Calculated properties

a Sc2BiTe(011) slab (Pbcm, No. 57) was studied in r²SCAN+rVV10, where its surface energy σ equals 0.96 J m-2.
Within HSEsol, Ag2CdGeS4 (Pmn21) is found to have a volume of 22.3 Å³ per atom.
Within r²SCAN+U+rVV10, Co7Si6O12Cl14 (P-3, No. 147) is found to have a calculated smallest direct gap of 3.04 eV.
Within r²SCAN+U, MgFeP2O7 (P-1, No. 2) is found to have a lowest optic-mode frequency ω_opt,min of 78 cm^-1.
Within r²SCAN, of the electrons alone, at long wavelengths, KNa2PO4 (Pna2_1, No. 33) is found to have an optical anisotropy Δn of 0.009 and an optical index n of 1.513.
ThW6Te8 (R-3, No. 148) was studied in r²SCAN+rVV10, where its density equals 10.47 g/cm3 and its crystal binding energy relative to isolated atoms equals 5.31 eV per atom.
CdI2-type silicon disulfide (P-3m1, No. 164) (gap: HSE06, wavelength: 589, thickness: 500) was studied in r²SCAN with independent particles and HSE06's gap, at long wavelengths, where its index of refraction n(λ → ∞) at the independent-particle level equals 2.62 and its independent-particle birefringence Δn in the long-wavelength limit equals 0.224.
NpCoC2 (P4/nmm, No. 129) was studied in r²SCAN, where its density equals 11.66 g/cm3, its energy above the convex hull of competing phases equals 84 meV atom⁻¹, its crystal binding energy relative to isolated atoms equals 6.22 eV per atom and its DOS at the Fermi level equals 0.57 per eV per atom.
Experiment gives CaIrO3 (Cmcm) a volume of 11.34 Å³/atom (diffraction). Within r²SCAN, post-perovskite calcium iridate is found to have a volume of 11.3 Å³ per atom.
Within Boltzmann equation in PET-MAD, on a structure that the potential relaxed and DFT didn't, KCdP (P4/nmm, No. 129) (temperature: 300) is found to have a wave-like tunneling fraction of κ_L at 300 K from the Boltzmann transport equation with a machine learning potential of 2.92 %, a four-phonon scattering rate normalized to the total rate for heat-carrying phonons at 300 K (BTE with MLP force constants) of 10.3 %, a cutoff MFP giving half of the total lattice thermal conductivity at 300 K by the BTE with a machine-learned force field of 18.7 nm, an aa component of the lattice thermal conductivity tensor at 300 K (phonon Boltzmann equation, ML interatomic potential) of 3.06 W/m·K, a bb component of the lattice thermal conductivity tensor at 300 K (BTE with MLIP force constants) of 3.06 W/m·K and a lattice thermal conductivity along the c axis at 300 K (BTE, MLIP) of 1.53 W/m·K.
The (11-1) surface of LiGe2Br5 (Cm) was studied in r²SCAN+rVV10, where its surface energy σ equals 0.20 J m-2.
Within r²SCAN, HoCo2CuB2 (Cmmm, No. 65) is found to have a density of 9.23 g/cm3 and a DOS at the Fermi level of 0.326 per eV per atom.
The (101) surface of indium bismuthide (InBi) (P4/mmm, No. 123) was studied in GGA-PBEsol, where its workfunction equals 4.02 eV.
ScMg9N2 (R3m, No. 160) was studied in r²SCAN, where its 300 K resistivity of 8-nm-wide square nanowires calculated with the r²SCAN functional equals 15.9 uOhm cm.
Within r²SCAN, AcAg2Cd (Fm-3m, No. 225) is found to have a density of 9.13 g/cm3, a crystal binding energy relative to isolated atoms of 2.80 eV per atom and a DOS at the Fermi level of 1.096 per eV per atom.
In experiments on AlP (F-43m), the thermal conductivity is 0.9 W/(cm K) (zincblende). Within r²SCAN+rVV10, zinc-blende aluminum phosphide (temperature: 300) is found to have a r2SCAN BTE lattice thermal conductivity along c at 300 K of 105.71 W/m·K.
Within strained cells' stresses (r²SCAN+U), Cd2NiO4 (P4122) (temperature: 600, bands: hse06, carriers: holes, doping: 19) is found to have a longitudinal (P-wave) modulus fed into AMSET of 185 GPa.
KFePtO4 (P2/m, No. 10) was studied in r²SCAN+U, where its volume equals 14.5 Å³ per atom.
Within r²SCAN+rVV10, Ba2Ge4Te3Se7 (Cc, No. 9) is found to have a bulk modulus of 29 GPa.
Bi2SiTe4 (R-3m, No. 166) was studied in r²SCAN+rVV10, where its bulk modulus equals 32 GPa.
an Al3BS6(10-10) slab (P6_3, No. 173) was studied in r²SCAN, where its surface energy σ equals 0.48 J m-2.
Within strained cells' levels (r²SCAN, without spin-orbit coupling), Sr6Sn2NH (Fm-3m) (temperature: 600, bands: hse06, carriers: holes, doping: 19) is found to have a DP constant for holes of 3.5 eV.
Ga2Ti2O7 (I4/m) (temperature: 300) was studied in Boltzmann equation in the hybrid HSE06, where its mean phonon Γ/ω (HSE06, 300 K) equals 19.5 %.
Within HSE, Be2VBO6 (C2, No. 5) (temperature: 300, grain: 20) is found to have a κ_ph at 300 K along the most thermally conductive direction, from the BTE at the HSE06 level of 25.78 W/m·K, an average isotopically pure lattice thermal conductivity at 300 K (BTE, HSE06) of 22.54 W/m·K, a relative weight of the four-phonon channel in the scattering of phonons that carry heat, from HSE06-based Boltzmann transport at 300 K of 2.8 %, a mean free path above which phonons carry half of the heat at 300 K (Boltzmann transport, HSE06) of 60.8 nm, a HSE06 lattice thermal conductivity in the a direction at 300 K from the phonon BTE of 25.46 W/m·K and a κ_lat along the b axis at 300 K from the phonon Boltzmann equation in HSE06 of 23.05 W/m·K.
Th10Sn3O26 (P2/c, No. 13) was studied in HSE, where its volume equals 13.9 Å³ per atom.
HfAu2 (P6_222, No. 180) was studied in r²SCAN, where its calculated band gap E_g equals 0.00 eV.
Within r²SCAN+rVV10, SrPb4Se5 (P4/mmm, No. 123) is found to have a formation energy per atom of -1.01 eV per atom.
Within HSEsol, La2BeO4 (P2_1/c, No. 14) (remark: without LO-TO splitting) is found to have a highest-frequency Γ mode without LO–TO splitting of 846 cm^-1.
Within r²SCAN, titanium dinitride (TiN2) (P-6m2, No. 187) is found to have a calculated band gap E_g of 0.00 eV.
Zn2InOF5 (Cmmm) was studied in HSE, where its calculated smallest direct gap equals 4.10 eV.
RuN3Cl2 (C2/m) was studied in r²SCAN+rVV10, where its total magnetic moment per atom equals 0.00 Bohr magnetons per atom.
Within r²SCAN, Pb9Mn3O16 (P-4n2, No. 118) is found to have a density of 8.39 g/cm3, an energy above the convex hull of competing phases of 31 meV atom⁻¹ and a crystal binding energy relative to isolated atoms of 4.35 eV per atom.